When GaCuI4 in I-4, tetragonal (at a pressure of 1.5 GPa) is calculated with HSE06, the mean atomic volume is 35 Å^3/atom. In the lab, GaCuI4 (I-4) at ambient pressure shows a volume of 35.91 Å³/atom (diffraction).
We ran MACE-MPA-0 (machine-learned potential) on In4AuPd2 in C2/m, monoclinic and found that its Hill-averaged shear modulus G_H is 14.74 GPa, its Young's modulus (Voigt–Reuss–Hill average) is 41.22 GPa, its Poisson's ratio (Voigt–Reuss–Hill average) is 0.398, its longitudinal wave velocity of the polycrystalline aggregate is 3.083 km s⁻¹, its transverse wave speed c_T in a polycrystalline solid is 1.269 km s⁻¹ and its Debye temperature from elastic wave velocities is 151.4 K.
When Ir3Ru in I4/mmm, tetragonal is calculated with r2SCAN, the calculated electronic band gap is 0.0 eV.
We ran HSE06 on CaZrBi2 in R-3m (-2.4% uniaxial strain along [1-100]) and found that its mean atomic volume is 30 Å^3/atom.